First-principles data

Co2CuAl (P4/mmm), on the lattice of Ru2CuAl / LDA / calculated band gap 0.00 eV
C4H4N6S2 (C2/c), at 2 GPa / HSE06+D3(BJ) / calculated band gap 4.81 eV
PdCo<sub>3</sub>Mn (Imm2, #44), biaxially strained by -1.2% in the (010) plane / PBEsol (remark: doubtful) / calculated band gap 0.00 eV
Ni<sub>2</sub>Ir<sub>7</sub> (P-31m, #162) / PBEsol / calculated band gap 0.00 eV
VW3Se8 (Pmm2), -1% biaxial strain in the (010) plane / TASK / calculated band gap 0.00 eV
CoAl<sub>7</sub>MoRu<sub>2</sub> (Cm, #8) / HSE06 / calculated band gap 0.00 eV
Co<sub>4</sub>MoHf<sub>5</sub> (P4/mmm, #123) / PBEsol / calculated band gap 0.00 eV
NbBiO<sub>4</sub> (Cmc2<sub>1</sub>, #36), -1% strain applied along the [010] axis / LAK / calculated band gap 2.88 eV [experimental value: unstrained NbBiO4 (Pnna): band gap 3.08 eV (powder, diffuse reflectance)]
VNb<sub>2</sub>N<sub>3</sub> (Cm, #8), +2.4% strain applied along the [100] axis / PBEsol / calculated band gap 0.00 eV
CuIrBa<sub>2</sub>O<sub>6</sub> (Fm-3m, #225) / PBEsol / calculated band gap 0.00 eV
Rb<sub>2</sub>GeBr<sub>2</sub>I<sub>2</sub> (I4/mmm, #139), biaxially strained by +1% in the (001) plane / HSE06 / calculated band gap 1.83 eV
PbInSb (P6<sub>3</sub>mc, #186) / HSE06 / calculated band gap 0.00 eV